Simulation summary

Within MACE-MPA-0 (machine-learned potential), P substituting for O (site 1 of 4) in YIrO4 (P21/c) (1 in 32) is found to have a substitution energy E<sub>sub</sub> of 2.82 eV.
Within r²SCAN+D3(BJ)-ATM, the (100) face of B<sub>2</sub>NP (#31) (10.0 Å thin film) is found to have an ionization potential of 5.53 eV.
Cu<sub>3</sub>TaSSe<sub>3</sub> (#160) was studied in r2SCAN, where its second-order elastic constant C<sub>33</sub> equals 62.90 GPa, its second-order elastic constant C<sub>44</sub> equals 27.74 GPa, its isotropic Poisson ratio (VRH) equals 0.239, its longitudinal wave velocity of the polycrystalline aggregate equals 3.450 km/s, its transverse elastic wave velocity in the polycrystal equals 2.022 km/s and its Debye temperature derived from elastic moduli equals 237.2 K.
The (11-20) surface of Mg2Cd3S3Te2 (R3m) (8.5 Å film) was studied in PBEsol, where its theoretical E<sub>gap</sub> equals 1.65 eV.
Within PBEsol, the (11-20) face of Ti<sub>2</sub>Ni<sub>3</sub>Si<sub>4</sub> (#164) (3.8 Å thin film) is found to have a surface energy per unit area of 1.86 J/m2.
The point defect In<sub>Ru</sub> in Ru<sub>2</sub>NiAg (#65) (1 out of 18) was studied in r²SCAN+SOC, where its electronic DOS in a window of about ±0.4 eV centered on the Fermi energy equals 1.273 states/eV per atom.
Ga<sub>5</sub>Al<sub>3</sub>N<sub>6</sub>As<sub>2</sub> (#156) was studied in PBEsol, where its electronic DOS in a window of about ±0.4 eV centered on the Fermi energy equals 0.151 states/eV per atom.
A sheet of Nb3VTe8 (R-3m) (3 layers) was studied in rVV10 (remark: not the ground state), where its energy of cleavage equals 0.47 J/m2.
Within r²SCAN+D3(BJ)+SOC, S substituting for Te in Sb2Se2Te (R3m) (1 in 7) (remark: doubtful: it includes the strain energy of another functional's geometry) is found to have a substitution energy E<sub>sub</sub> of -0.18 eV.
The neutral point defect H<sub>i</sub> in LiFeO<sub>3</sub> (#148) (40 atoms/cell) was studied in TASK, where its net magnetic moment of the simulation cell (spin only) equals 1 μ_B and its largest single-site spin moment (m<sub>max</sub>) equals 3.219 μ_B.
The (101) surface of VMoTaO6 (P-421m) (8.3 Å film) was studied in MS1, where its theoretical min. direct gap equals 0.295 eV.
The (11-20) surface of Ir2Rh7 (P-31m) (7.0 Å film) was studied in LDA (remark: doubtful), where its electronic DOS in a window of about ±0.2 eV centered on the Fermi energy equals 1.568 states/eV per atom.
Within PBEsol, SnGe<sub>4</sub>STe<sub>2</sub>Se<sub>2</sub> (#6) is found to have a heat of formation of -0.22 eV per atom.
TiMnTe<sub>8</sub> (#89) was studied in LDA, where its heat of formation equals -0.14 eV per atom.
Within HSE06, the (11-20) face of Ti<sub>3</sub>TaAl<sub>2</sub>C<sub>2</sub> (#156) (6.1 Å thin film) is found to have a theoretical E<sub>gap</sub> of 0.00 eV.
The (101) surface of Mn2Co4Ga2C (I4/mmm) (8.4 Å film) was studied in PBEsol, where its average nearest-neighbor distance ⟨d<sub>NN</sub>⟩ equals 2.019 Å, its film thickness (nucleus to nucleus) equals 6.780 Å and its minimum atomic pair distance r<sub>min</sub> equals 1.864 Å.
Zr<sub>2</sub>Ge (#139) was studied in HSE06 (remark: doubtful: it includes the strain energy of another functional's geometry), where its heat of formation equals -0.76 eV per atom.
Within LDA, the (100) face of Zr<sub>2</sub>InAl (#119) (10.4 Å thin film) (remark: doubtful: it includes the strain energy of another functional's geometry) is found to have a surface energy per unit area of 1.82 J/m2.
The point defect Ti<sub>V</sub> in A15 V<sub>3</sub>Pd (1 out of 24) was studied in r2SCAN, where its electronic DOS in a window of about ±0.4 eV centered on the Fermi energy equals 1.233 states/eV per atom.
Within HSE06, Co substituting for Zn (site 1 of 2) in Zn3V2O8 (Cmce) (1 in 6) is found to have a unit-cell edge length a of 6.072 Å, a unit-cell parameter b of 11.53 Å, a lattice constant c of 8.292 Å, a mean dopant–neighbour distance over the 6 closest atoms of 2.107 Å and a change in cell volume per atom of -0.193 %.
The neutral point defect v<sub>Ta</sub> (site 2 of 3) in Hf<sub>2</sub>Ta<sub>3</sub>VC<sub>6</sub> (#156) (48 atoms/cell) was studied in TM, where its electronic DOS in a window of about ±0.4 eV centered on the Fermi energy equals 0.280 states/eV per atom.
The point defect Cl<sub>S</sub> (site 7 of 8) in MgZn<sub>3</sub>S<sub>4</sub> (#156) (1 out of 24) was studied in r²SCAN+D3(BJ), where its theoretical widest band gap in the vicinity of the Fermi level equals 2.470 eV and its theoretical energy gap between occupied and unoccupied states equals 0.000 eV. In the lab, Zn0.75Mg0.25S (alloy, P63mc) shows a band gap of 3.95 eV (film, 300 K, optical transmission).
The (010) face of Ta<sub>3</sub>W<sub>3</sub>Mo<sub>2</sub> (#71) (11.3 Å thin film) was studied in r2SCAN, where its average nearest-neighbor distance ⟨d<sub>NN</sub>⟩ equals 2.716 Å, its film thickness (nucleus to nucleus) equals 9.078 Å and its minimum atomic pair distance r<sub>min</sub> equals 2.654 Å.
Within r²SCAN+SOC, the point defect Sb<sub>Ge</sub> in IrGe<sub>2</sub> (#225) (1 out of 16) is found to have a substitution energy E<sub>sub</sub> of 0.23 eV.
Within r²SCAN+SOC, the (110) face of TiMoC (#109) (7.5 Å thin film) is found to have a work function Φ of 3.49 eV.
Y2CrMoCSi2 (Cm) was studied in PBEsol, where its lowest zone-centre optic mode frequency (negative when imaginary) equals 152.2 1/cm.
Within PBEsol, a neutral Nb interstitial in NbWIrO9 (P3) (36-atom cell) is found to have an electronic DOS in a window of about ±0.4 eV centered on the Fermi energy of 0.357 states/eV per atom.
Within PBEsol, HfTaGe (#139) is found to have a second-order elastic constant C<sub>33</sub> of 337.9 GPa, a second-order elastic constant C<sub>44</sub> of 79.95 GPa and an isotropic Poisson ratio (VRH) of 0.321.
Within r²SCAN+D3(BJ)-ATM, the neutral point defect V<sub>As</sub> (site 1 of 3) in La<sub>2</sub>AgCu<sub>3</sub>As<sub>4</sub> (#115) (relative to the pure elements, supercell of 30 atoms) (remark: doubtful: it includes the strain energy of another functional's geometry) is found to have a defect formation enthalpy ΔH<sub>f</sub> of 0.74 eV.
Within PBEsol, the (101) surface of La3Cu2 (I4/mmm) (7.1 Å film) is found to have an electronic DOS in a window of about ±0.2 eV centered on the Fermi energy of 1.146 states/eV per atom.
Within DD-RSH-CAM, RbBrCl<sub>2</sub> (#194) is found to have a theoretical widest band gap in the vicinity of the Fermi level of 6.170 eV and a theoretical energy gap between occupied and unoccupied states of 6.170 eV.
Within MS-PBEl, Mg<sub>2</sub>Pt<sub>2</sub>ZnIn (#115) (remark: doubtful) is found to have an electronic DOS in a window of about ±0.4 eV centered on the Fermi energy of 0.397 states/eV per atom and an energy of mixing ΔE<sub>mix</sub> (reference states: MgPtIn and MgPtZn, both in space group F-43m) of 23.41 meV per atom.